With rVV10, we obtain for BiTeCl (bismuth tellurochloride) (#186) a ΔE$_f$ of -0.7 eV/atom. When it is measured, the formation enthalpy is -165.2 kJ/mol, or -0.5709 eV/atom (298 K, from decomposition vapour pressure data).

Calculations on PbGeBr$_6$ (#149) with rev-vdW-DF2 yield an elastic stiffness coefficient c$_{11}$ of 16.71 GPa, an elastic stiffness coefficient c$_{12}$ of 10.40 GPa, an elastic stiffness coefficient c$_{13}$ of 1.90 GPa, an elastic stiffness coefficient c$_{33}$ of 18.15 GPa and an elastic stiffness coefficient c$_{44}$ of 0.49 GPa.